First-principles data

C₈H₁₈N₂O₄ (C2/m, #12)
functional: r²SCAN+D3(BJ)
lattice parameter a: 13.35 Å
unit-cell edge length b: 6.847 Å
c lattice constant: 5.717 Å
mass density: 1.342 g/cm3
nearest-neighbor distance averaged over all atoms: 1.118 Å
β angle of the conventional unit cell: 102.3 °
measured: a = 13.17, b = 7.182, c = 5.798 Å (single crystal, 298 K, single-crystal X-ray diffraction, on the paper's own axes)